Formula; Symmetry; Case; Theory; Remark; Highest optical phonon frequency at Γ [cm-1]; measured
NiSi2; Fm-3m; +6.75% shear strain between [110] and [001]; PBEsol; without LO-TO splitting; 353; -
AlB₂P₂Sb; P3m1; -; PET-OMat-S (machine-learned potential); without LO-TO splitting; 698; -
YScCuNi; F4̄3m; -; SevenNet-l3i5 (machine-learned potential); without LO-TO splitting; 204; -
AuGaTe₂; I4̄2d; -; PBEsol; without LO-TO splitting; 199; -
wurtzite Si₀.₅Ge₀.₅; -; [112̄0]–[0001] shear strain: +3.6%; r2SCAN; without LO-TO splitting; 413; Si0.5Ge0.5 (diamond-type random alloy, Fd-3m): highest zone-centre phonon = 490 cm⁻¹ (film, 300 K, Raman scattering)
ordered RbMgP₀.₅As₀.₅; P4mm; -; PBEsol; without LO-TO splitting; 313; -
NbIrCo₂; P4/mmm; +1.6% equibiaxial strain in (110), other strain components zero; r2SCAN; without LO-TO splitting; 222; -
NiF₃; Pm3̄m; in the unit cell of TiF₃; r2SCAN; without LO-TO splitting; 334; -
InAl₂B₂N₅; Imm2; uniaxial strain ∥ [001]: -3%; PBEsol; without LO-TO splitting; 943; -
LaMnSbO₆; P312; -; HSE06; without LO-TO splitting; 707; -
beta-NaS; P6₃/mmc; (0001) plane strained biaxially by +1%; PBEsol; without LO-TO splitting; 442; unstrained NaS (P63/mmc): highest zone-centre phonon = 450 cm⁻¹ (powder, Raman)
ZrAgAl; P-6m2; -; r2SCAN; without LO-TO splitting; 311; -
PbCdS₂; Pmn2₁; at 1 gigapascals; MACE-MPA-0 (machine-learned potential); without LO-TO splitting; 226; -
Cu3TaS3Te; R3m; +3.38% shear strain between [0001] and [1-100]; PBEsol; without LO-TO splitting; 412; -
Pb₃Ge₇; R3m; -; r2SCAN; without LO-TO splitting; 286; -
ordered Sn₀.₁₂₅Si₀.₈₇₅; Cmm2; -; r2SCAN; without LO-TO splitting; 519; -